[SCAN] TiCoAl2 (R-3m) (remark: doubtful: it includes the strain energy of another functional's geometry): heat of formation = -0.21 eV atom⁻¹
[DFT-LDA] Au2NiSn (Fm-3m): heat of formation = 0.03 eV atom⁻¹
[r2SCAN meta-GGA] Cu4GaNbO8 (I-4m2): cell volume per atom = 11.4 Å^3/atom
[PET-MAD-S 1.6 (machine-learned potential)] wurtzite InN (P63mc): G_VRH = 54.56 GPa, Young's modulus (Voigt–Reuss–Hill average) = 144.8 GPa, elastic stiffness constant C11 = 220.6 GPa, elastic stiffness constant C12 = 111.5 GPa, elastic stiffness constant C13 = 91.58 GPa, elastic stiffness constant C33 = 223.9 GPa; vs experiment: C12 104 GPa (298 K); InN (P63mc): C11 225 GPa (film, grazing-incidence inelastic x-ray scattering), C13 108 GPa (film, grazing-incidence inelastic x-ray scattering), C33 265 GPa (film, grazing-incidence inelastic x-ray scattering)